DFT results

According to r²SCAN+DMFT at 600 K, paramagnetic, h-yttrium manganite (No. 185) (double counting: following, kelvin: 600) has a paramagnetic DMFT band gap of 1.9 eV, a max. long-lived local moment mz (DMFT, PM phase) of 3.87 μ_B and a largest equal-time local moment along one axis in DMFT of 3.95 μ_B. As measured, YMnO3 (P63cm) has an optical gap of 1.35 eV (powder, absorption edge).
According to HSE06+D3, Zr3Sb2S8 (R-3m) has a V/N of 22.8 Å3/atom.
At the r²SCAN level, SrInO₄N (No. 14) shows a mass density of 4.58 g/cc, an E_hull (compound itself excluded from the hull) of 90 meV atom⁻¹ and an atomisation energy per atom of 4.56 eV/atom.
According to r²SCAN, the (110) surface of ScBN2 (I-42d) has a surface formation energy of 0.62 J m⁻².